Computed values

We ran r2SCAN+D3(BJ) on a two-dimensional crystal of SnZnSe2 (R3m) (2 layers) and found that its cleavage energy is 0.4 J/m^2.
We ran revPBE on BaSrCaReS6 (I-4) (remark: doubtful: it includes the strain energy of another functional's geometry) and found that its ΔH_f is -1.1 eV/atom.
We ran LDA on the (010) surface of Si2GeN4 (P21/m) (7.4 Å film) and found that its average distance from each atom to its closest neighbor is 1.699 Å, its slab thickness d between the centres of the outermost atoms is 6.473 Å and its shortest nearest-neighbor distance is 1.603 Å.
When a neutral H interstitial in L12 Ni3Fe (Pm-3m) (32-atom cell) is calculated with WC (remark: doubtful), the total magnetic moment per cell is 38.53 μ_B.
We ran LDA on the (11-20) surface of Hg (P63/mmc) (6.5 Å film) and found that its E_vac − E_F is 3.4 eV. When Hg (solid, R-3m) is measured, the work function is 4.49 eV.
When a (101) surface slab of cobalt distannide (about 8 Å thick, with Sc for the outermost Sn) is calculated with PW91, the D(E) averaged from about 0.2 eV below to about 0.2 eV above E_F is 0.754 states/eV per atom.
We ran RPBE on a neutral Bi vacancy in rhombohedral perovskite BiAlO3 (40-atom cell, from the pure elements) (remark: doubtful: it includes the strain energy of another functional's geometry) and found that its E_f is 4.7 eV.
We ran PBEsol on PbP6 (P-1) (remark: doubtful) and found that its cell parameter a is 3.471 Å, its unit-cell parameter b is 5.535 Å, its cell parameter along the c axis is 7.605 Å, its mass density is 4.856 g/cm3, its average distance from each atom to its closest neighbor is 2.328 Å and its average bond length from Pb to its 6 closest atoms is 2.958 Å.
When WMoSi4 (010) (Cmmm) (3.9 Å film) is calculated with PBE, the calculated E_gap is 0.0 eV.
We ran PBE on Ag2NiSn (P4/nmm) and found that its ΔH_f is 0.0 eV/atom.
We ran revPBE on K3TaNb2O9 (Cmmm) and found that its calculated E_gap is 1.8 eV.
When HfWO4 (F222) is calculated with PBEsol, the D(E) averaged from about 0.4 eV below to about 0.4 eV above E_F is 0.455 states/eV per atom.
We ran PET-OMat-S+D3(BJ) (machine-learned potential) on a Si substitutional on Ga in gallium arsenide (1 in 16) and found that its substitution energy is 0.9 eV.
We ran PBE+D3 on a sheet of SnCuO2 (P4mm) (1 layer) (remark: doubtful) and found that its D(E) averaged from about 0.2 eV below to about 0.2 eV above E_F is 0.231 states/eV per atom.
We ran r2SCAN on epsilon-titanium hydride and found that its cell parameter a is 3.200 Å and its cell parameter along the c axis is 4.173 Å. Experimentally, it has a = 3.193, c = 4.267 Å (diffraction).
When a Na substitutional on K in KHg2 (Imma) (1 in 8) is calculated with PBEsol, the substitution energy is 0.1 eV.
When Li2ClBr (110) (P4/mmm) (21.4 Å film) is calculated with PBE, the surface energy γ is 0.1 J/m^2.
When a neutral Al vacancy (site 5 of 5) in WMoAl10 (P312) (36-atom cell, from the pure elements) is calculated with PBE, the E_f is 1.9 eV.
When TiTaCN (11-20) (R3m) (6.1 Å film) is calculated with PBE (remark: doubtful), the D(E) averaged from about 0.2 eV below to about 0.2 eV above E_F is 0.423 states/eV per atom.
When BaSbCl (010) (Cc) (5.3 Å film) is calculated with PBE (remark: doubtful: the cells may differ in a second way, such as a distortion that only some of them made, so their differences needn't come from the stated change), the valence band maximum below the vacuum level is 4.0 eV.
We ran GFN1-xTB (tight binding) on B6P5As (Cm) and found that its calculated maximum gap around the Fermi energy is 1.943 eV and its calculated E_gap (HOMO-LUMO) is 1.943 eV.
When a Cu substitutional on Ca in CaPbS2 (R-3m) (1 in 7) is calculated with PW91 (remark: doubtful), the total magnetic moment per cell is 0.001 μ_B and the maximum spin magnetic moment on a single atom is 0.001 μ_B.
We ran optB88-vdW on the (100) surface of Si2CN4 (Aea2) (13.8 Å film) (remark: doubtful: it includes the strain energy of another functional's geometry) and found that its surface energy γ is 1.4 J/m^2.
We ran r2SCAN+rVV10 on graphite (carbon) (P6_3/mmc) and found that its average volume per atom is 9 Å3/atom. When it is measured, the volume is 8.82 Å³/atom (diffraction).